orthorhombic Cu2As2SeS (Pmc21, orthorhombic), (1,1) superlattice / PBEsol / average DOS within approximately ±0.4 eV of the Fermi level: 0.133 states/eV per atom
cubic BAs / mBJ / optical absorption threshold at 10 per micron: 3.890 eV / R(589 nm): 26.32 % / RI at 589 nm: 3.107 / k at 589 nm: 0.000 / RI at 193 nm: 2.520 / k at 193 nm: 3.838 [expt.: refractive index = 3.04 (at 908 nm, Fabry-Perot interference)]
cubic Sr2Au (Fm-3m, cubic) / PBEsol / formation energy per atom: -0.48 eV per atom
hexagonal ordered Mo0.5W0.5N (P-6m2, hexagonal), (3,3) superlattice / r2SCAN / density: 12.54 g/cm³ / average nearest-neighbour interatomic distance: 2.176 Å / cell parameter a: 2.861 Å / lattice parameter c: 17.25 Å / average distance from W to its 6 nearest neighbors: 2.183 Å / average distance from Mo to its 6 nearest neighbors: 2.197 Å
trigonal AgCu3Au3In (P3m1, trigonal), (2,2) superlattice / r2SCAN / cell volume per atom: 16.0 Å3/atom
orthorhombic In3Ga3As2Sb4 (C222, orthorhombic), (1,1) superlattice / r2SCAN+SOC / average DOS within approximately ±0.4 eV of the Fermi level: 0.374 states/eV per atom
orthorhombic TaNbV2Cr2 (Imm2, orthorhombic), (1,1) superlattice / SevenNet-l3i5 (machine-learned potential) / formation energy per atom: -0.16 eV per atom
Cr5Sn (Cmmm) / r2SCAN / cell volume per atom: 12.7 Å3/atom
orthorhombic ordered Sn0.5Ge0.5S (Pmc21, orthorhombic), (1,1) superlattice / r2SCAN+rVV10 / formation energy per atom: -0.44 eV per atom
Mn2CoIrPt4 (P4/mmm), 1 + 1 superlattice / r2SCAN (remark: doubtful: the cell isn't fully relaxed) / net magnetic moment μ: 1.33 μB/atom
LiCuSiS3 (P1), 2 + 2 superlattice / LDA / hole effective mass (harmonic mean over directions): 0.878 m_0
tetragonal ordered Sn0.5Si0.5O2 (I-4m2, tetragonal) / PBEsol / total (electronic + ionic) dielectric constant: 28.4